{"formula": "IrAc2Br", "sg": "R-3m, #166", "xc": "r2SCAN+rVV10", "electric field gradient V_zz at Ac [×10²¹ V/m²]": -1.31, "electric field gradient V_zz at Ir [×10²¹ V/m²]": -11.9, "Ir quadrupolar asymmetry parameter η_Q": 0.00, "magnitude of C_Q(Ir) [MHz]": 234, "frequency of the uppermost Ir NQR line [MHz]": 117}
{"formula": "IrZnF6", "sg": "P-31c, #163", "case": "193Ir Mössbauer parameters", "xc": "r2SCAN", "quadrupole splitting (QS) at the Ir site [mm/s]": 7.01, "electric field gradient V_zz at Ir [×10²¹ V/m²]": 45.5, "Ir quadrupolar asymmetry parameter η_Q": 0.00}
{"formula": "Rb3IrF7", "sg": "Cm", "case": "193Ir Mössbauer spectrum", "xc": "r2SCAN", "quadrupole splitting (QS) at the Ir site [mm/s]": -6.31, "electric field gradient V_zz at Ir [×10²¹ V/m²]": -40.9, "Ir quadrupolar asymmetry parameter η_Q": 0.10}
{"formula": "Li", "sg": "Im-3m, #229", "observed": "longitudinal speed of sound 5.27 km/s (polycrystal, 295 K, ultrasonic pulse-echo), transverse speed of sound 2820 m/s, or 2.82 km/s (at 12 MHz), Debye temperature 344 K (calorimetric, limit T to 0 K)", "xc": "rev-vdW-DF2", "longitudinal sound velocity [km s⁻¹]": 5.86, "S-wave velocity V_S [km s⁻¹]": 2.77, "θ_Debye [K]": 299}
{"formula": "C44H32", "sg": "P-1, #2", "xc": "r2SCAN+rVV10 shifted to the HSE06 gap", "photon energy at which the direct absorption coefficient reaches 10 μm⁻¹ [eV]": 1.71}
{"formula": "SbO2", "sg": "Pna21, #33", "xc": "r2SCAN", "effective mass of the hole polaron [m_0]": 8.8}
{"formula": "WIn6O12", "sg": "R-3, #148", "case": "antisite indium on the tungsten sublattice (In_W), in the growth environment that most promotes this defect", "xc": "r2SCAN with HSE06 band edges", "remark": "further charges may be stable", "ΔE_f(q = +1) with the Fermi energy at the VBM [eV]": 4.12, "ΔE_f(q = 0) with the Fermi energy at the VBM [eV]": 4.83, "ΔE_f(q = -1) with the Fermi energy at the VBM [eV]": 6.42, "ΔE_f(q = -2) with the Fermi energy at the VBM [eV]": 8.00, "ΔE_f(q = -3) with the Fermi energy at the VBM [eV]": 9.44}
{"formula": "Hf2ZrIrCu2Al3", "sg": "Amm2", "xc": "r2SCAN", "Hf quadrupolar asymmetry parameter η_Q": 0.27}
{"formula": "InTlS2-III", "case": "p-type conduction", "xc": "r2SCAN+SOC", "remark": "The undoped crystal's own electrons and holes change the coefficient by 10 μV/K or more up to 10¹⁸ per cm³ at 600 K and up to 10¹⁹ at 900 K, and the second set's often at heavier doping and lower temperature too. Those values hang on the gap, and on giving electrons and holes the same relaxation time. r2SCAN usually makes a gap too narrow. HSE06 gives these bands a gap of 0.82 eV", "peak thermoelectric power factor per relaxation time at 900 K [×10¹⁰ W/(m K² s)]": 30}
{"formula": "SnZnCu2S4", "sg": "I-4, #82", "case": "structure relaxed at the r²SCAN level", "xc": "G0W0@r2SCAN, plus r2SCAN's shift by spin-orbit coupling", "calculated E_gap [eV]": 1.17}
{"formula": "IrLaCa2O6", "sg": "P21/c, #14", "case": "193Ir Mössbauer parameters", "xc": "r2SCAN", "δ(Ir) relative to metallic Ir [mm/s]": -0.12, "quadrupole splitting (QS) at the Ir site [mm/s]": 4.01, "electric field gradient V_zz at Ir [×10²¹ V/m²]": 25.9, "Ir quadrupolar asymmetry parameter η_Q": 0.16}
{"formula": "MgBi2O4", "sg": "C2/m, #12", "case": "magnesium-site nickel (Ni_Mg), in the growth environment that most promotes this defect", "xc": "r2SCAN with HSE06 band edges", "ΔE_f(q = 0) with the Fermi energy at the VBM [eV]": 0.16}
{"formula": "FeHgTlF6", "sg": "P-31c, #163", "xc": "r2SCAN+U", "electric field gradient V_zz at Hg [×10²¹ V/m²]": 13.4, "Hg quadrupolar asymmetry parameter η_Q": 0.00, "magnitude of C_Q(Hg) [MHz]": 126, "frequency of the uppermost Hg NQR line [MHz]": 62.9}
{"formula": "RhCrTi2", "sg": "P4/mmm, #123", "xc": "r2SCAN", "spin-wave stiffness [meV Å²]": 1400, "exchange stiffness A [pJ/m]": 8.5}
{"formula": "Rh3Co3Mo2", "sg": "P-6m2, #187", "xc": "r2SCAN+SOC", "Rh orbital magnetic moment (spin quantization axis along a) [Bohr magnetons]": 0.006}
{"formula": "Sb2Se2S", "sg": "R-3m, #166", "xc": "r2SCAN+SOC", "remark": "The undoped crystal's own electrons and holes change the coefficient by 10 μV/K or more up to 10¹⁸ per cm³ at 300 K, up to 10¹⁹ at 600 K and up to 10²⁰ at 900 K, and the second set's often at heavier doping and lower temperature too. Those values hang on the gap, and on giving electrons and holes the same relaxation time. r2SCAN usually makes a gap too narrow. HSE06 gives these bands a gap of 0.18 eV", "ratio of electrical conductivity to relaxation time at 900 K without doping [×10¹⁸ per Ω m s]": 1.9}